[PBE] tetragonal VWO5 in I4mm, #107: volume = 16.9 Å³ per atom
[PBE] monoclinic PtNiGeSi in Pm, #6: volume = 14.7 Å³ per atom
[r2SCAN] antifluorite Mg2Ge in Fm-3m: volume = 21.4 Å³ per atom
[PBEsol] L10 MnGa in P4/mmm, spins alternating (100) planes: volume = 12.9 Å³ per atom
[WC] monoclinic niobium dioxide in C2/m, #12, (001) plane strained biaxially by +1.5%: volume = 13.7 Å³ per atom [experiment: unstrained NbO2 (I41/a): volume = 11.69 Å³/atom (diffraction)]
[PBEsol] monoclinic CsRbBi2F8 in P2/m, #10, (010) plane strained biaxially by +1%: volume = 19.1 Å³ per atom
[PET-OMat-S (machine-learned potential)] hexagonal Mn2OS in P-6m2, #187, at p = 10 GPa: volume = 13.8 Å³ per atom
[LAK] hexagonal tungsten phosphide in P-6m2, #187: volume = 14.6 Å³ per atom [experiment: WP (Pnma): volume = 14.39 Å³/atom (diffraction)]
[SevenNet-0 (machine-learned potential)] monoclinic RuPdTi2Ge4 in Pm, #6: volume = 16.2 Å³ per atom
[PBE] cubic CaFCl in F-43m, #216: volume = 20.2 Å³ per atom [experiment: CaFCl (P4/nmm): volume = 17.23 Å³/atom (diffraction)]
[PBE] theta-aluminum oxide in C2/m, #12: volume = 9.7 Å³ per atom [experiment: volume = 9.37 Å³/atom (diffraction)]
[SevenNet-0 (machine-learned potential)] rhombohedral Mg2Cd2Zn3O7 in R3m, #160, (0001) plane strained biaxially by +2.4%: volume = 14.0 Å³ per atom